DFT results

Crystal, Space group, Functional, Remark, Result, observed
La4Si2I3, P-3m1, r²SCAN+rVV10, -, volume 35.3 Å³/atom, -
Ni3Ca, No. 166, r2SCAN meta-GGA, -, volume 14.2 Å³/atom, -
rutile GeO2, -, Slack's formula on r²SCAN's elastic constants, -, lattice thermal conductivity at 300 K by Slack's formula 44.2 W/(m K), "GeO2 (P42/mnm): thermal conductivity 52.9 W/(m K) (film, 1100 nm, along c, 300 K, time-domain thermoreflectance)"
Ga2Fe3, No. 166, r2SCAN meta-GGA, -, volume 13.7 Å³/atom, -
TlCsTe5, No. 63, "AMSET without the carriers' screening of phonons (r²SCAN's bands fitted to HSE06's, with spin-orbit coupling)", -, share of polar phonons in the pure crystal's scattering of electrons at 600 K 96 %; ratio of the best axis's peak power factor with electrons at 600 K by AMSET to the worst axis's at that doping 8.3; peak power factor with electrons at 600 K by AMSET along the best axis 41.6 μW/(cm K²); conductivity with 10¹⁹ electrons per cm³ at 600 K by AMSET 28 S/cm; mobility with 10¹⁹ electrons per cm³ at 600 K by AMSET 18 cm²/(V s), -
Zn4MgSe5, No. 156, perturbation theory (r²SCAN), -, "electronic permittivity, as AMSET was given it 5.9", -
beta-As2Te3, No. 166, HSE06+D3, without spin-orbit coupling, calculated band gap 0.28 eV, "As2Te3 (monoclinic, C2/m): band gap 1.0 eV (0 K)"
LiAlSe2, Pna21, phonons at Γ and the response to a field (r²SCAN), -, "static permittivity, as AMSET was given it 6.9; polar phonon's effective energy 48 meV", -
InAl2N3, Cmc21, the Wannier-Mott model (on r²SCAN's masses and permittivity), by the Wannier-Mott model, calculated binding energy of the exciton that the optical gap counts 0.10 eV, -
Zn2CdMgTe4, No. 121, HSE06 hybrid DFT, -, calculated band gap 2.18 eV, -
NiSc2As, No. 11, r²SCAN+rVV10, -, bulk modulus 108 GPa, -
rocksalt ZrAs, -, r2SCAN meta-GGA, -, bulk modulus 126 GPa, -
Ag2GeS3, Cmc21, Boltzmann equation in the hybrid HSE06, -, "mean width of the phonons, as a share of their frequency, in HSE06 at 300 K 8.2 %", -
ZrGeSi, No. 187, "r²SCAN, from the Fermi surface", -, mean plasma frequency 6.94 eV, -
Sc4GeTe3, No. 221, r²SCAN+rVV10, -, bulk modulus 74 GPa, -
SnGa2Te, No. 122, HSE06 hybrid DFT, -, volume 30.1 Å³/atom, -
ZnHgMg2Se4, No. 121, r²SCAN+rVV10, -, calculated Kane energy of the transition across the least direct gap 6.62 eV, -
Sr6YScB6O18, No. 148, HSE06 hybrid DFT, -, calculated band gap 6.55 eV, -
Ti5HfN4, No. 12, r2SCAN meta-GGA, -, magnetic moment 0.00 μB/atom, -
CuIn2Se4, I-4, "Meep, on r²SCAN+rVV10", -, wire-grid extinction ratio at 365 nm 12.5 dB; wire-grid transmittance at 365 nm 75 %, -
Sn3Ca, No. 221, anisotropic Eliashberg theory in PBEsol, -, superconducting temperature by anisotropic Eliashberg theory 0.2 K, -
Hf2ZrC3, P-3m1, "Eliashberg theory (on r²SCAN's linear response, with PBEsol's spin-orbit correction)", -, "Sommerfeld coefficient γ in r2SCAN, with any correction for spin-orbit coupling 1.70 mJ/(mol K²); superconducting temperature by anisotropic Eliashberg theory in r2SCAN, with any correction for spin-orbit coupling 0.0 K; electron-phonon coupling λ 0.17; superconducting temperature by isotropic Eliashberg theory in r2SCAN, with any correction for spin-orbit coupling 0.0 K; product of λ and the phonons' mean square energy in r2SCAN, with any correction for spin-orbit coupling 440 meV²; logarithmic mean energy of the phonons that couple 39.7 meV", -
GaZnAsS, No. 160, HSE06 hybrid DFT, -, calculated least direct gap 1.84 eV; density 4.66 g/cm³; energy above competing phases 39 meV/atom, -
PdK2O2, No. 71, "a model fitted to full electron-phonon transport (PBEsol, on bands fitted to HSE06's)", -, "best power factor with electrons, as a mean over directions, by a model fitted to full matrix elements 3.6 μW/(cm K²)", -